Simulation summary

HfZr2TiSi4 (space group Pm), -1% uniaxial strain along [001]
functional: DFT-PBE
volume: 16.8 A^3/atom

GaAl3N4 (space group P-4m2, tetragonal), biaxially strained by -1.2% in the (110) plane
functional: DFT-PBEsol
volume: 10.6 A^3/atom

FeNi2O3 (space group P-3m1, trigonal)
functional: CHGNet 0.3.0 (machine-learned potential)
volume: 9.7 A^3/atom

YCuOS (space group Pmm2, orthorhombic), biaxially strained by +0.8% in the (001) plane
functional: DFT-PBEsol
volume: 16.7 A^3/atom

Ge3C (space group P3m1, trigonal)
functional: PET-OMAD-S (machine-learned potential)
volume: 16.8 A^3/atom

Cd2SSe (space group P-4m2, tetragonal)
functional: PET-MAD-S 1.6+D3(BJ) (machine-learned potential)
volume: 26.6 A^3/atom

tetrataenite (NiFe), +0.75% uniaxial strain parallel to [001]
functional: CHGNet 0.3.0 (machine-learned potential)
volume: 11.2 A^3/atom
experiment: unstrained NiFe (P4/mmm): volume 11.49 Å³/atom (diffraction)

TiMo2Co2Si3 (space group Cmcm, orthorhombic), at a pressure of 4 GPa
functional: r²SCAN+rVV10
volume: 12.7 A^3/atom

WIrAl3 (space group I4mm, tetragonal)
functional: DFT (r2SCAN)
volume: 14.3 A^3/atom

InAlGe (space group P63/mmc, hexagonal), at a pressure of 8 GPa
functional: DFT-PBEsol
volume: 18.3 A^3/atom

ScGa2In3N6 (space group C2/m, monoclinic)
functional: SevenNet-0 (machine-learned potential)
volume: 11.9 A^3/atom

In2GaAlO6 (space group R3)
functional: DFT-PBEsol
volume: 10.9 A^3/atom

Ba2HfRuO6 (space group P4/mmm, tetragonal), biaxially strained by -1.6% in the (001) plane
functional: DFT-PBEsol
remark: not the ground state; doubtful
volume: 13.2 A^3/atom

ScFeGe (space group P-62m), +0.8% uniaxial strain along [0001]
functional: DFT-PBE
volume: 16.1 A^3/atom

chalcopyrite BeSnAs2 (space group I-42d, tetragonal), +1% uniaxial strain parallel to [110]
functional: DFT (LDA)
volume: 21.6 A^3/atom

Ruddlesden-Popper La2CoO4 (space group I4/mmm, tetragonal), -1% uniaxial strain parallel to [100]
functional: PET-OMat-S (machine-learned potential)
volume: 13.6 A^3/atom
experiment: unstrained La2CoO4 (Cmce): volume 13.50 Å³/atom (diffraction)